First-principles data

compound, symmetry, system, observed, theory, remark, result
In3O4Br, P4/mmm, -, -, PBE, -, mean atomic volume 16.9 Å³/atom
bct Sn, I4/mmm, -, volume = 29.51 Å³/atom (diffraction), r²SCAN, -, mean atomic volume 27.1 Å³/atom
Ge3Si3N8, P-6, "under uniaxial strain of +1% in the [0001] direction, other dimensions fixed", -, HSE06@PBE, -, theoretical band-gap energy 4.63 eV
WC-type MoP, -, (0001) in-plane biaxial strain of +1.2%, "unstrained MoP (P-6m2): highest zone-centre phonon = 409 cm⁻¹ (single crystal, Raman at room temperature)", PET-OMat-S (machine-learned potential), without LO-TO splitting, highest phonon wavenumber at q = 0 (without LO–TO splitting) 396 1/cm
Ag6STeCl2, C2, -, -, PBE, -, harmonic mean of the directional hole effective masses 0.356 mₑ
CdI2-type NiO2, -, -, -, PBE+D3(BJ), -, lattice constant a 2.818 angstrom; c lattice constant 4.390 angstrom; density ρ 4.988 g/cm3; ⟨dNN⟩ 1.881 angstrom; shortest Ni–neighbor distance in the first coordination shell 1.881 angstrom; longest Ni–neighbour distance in the first coordination sphere 1.881 angstrom
rock-salt TaN, -, -, TaN (P6/mmm): volume = 11.28 Å³/atom (diffraction), PBE, -, mean atomic volume 10.8 Å³/atom
RbRu2O6, Fd-3m, -, -, PBEsol, -, mean atomic volume 14.0 Å³/atom
Sr4V6O13, I-43m, -, -, r²SCAN, -, magnetization M 0.52 μB per atom
YCoWO6, P-31c, -, -, PBE+U, -, lattice constant a 5.043 angstrom; c lattice constant 9.914 angstrom
otavite (CdCO3), R-3c, -, "highest zone-centre phonon = 1393 cm⁻¹ (powder, Raman at ambient conditions)", PBE, without LO-TO splitting, highest phonon wavenumber at q = 0 (without LO–TO splitting) 1354 1/cm
Ga2BAl3N6, P31m, (0001) in-plane biaxial strain of +1%, -, LDA, -, theoretical direct band gap 3.226 eV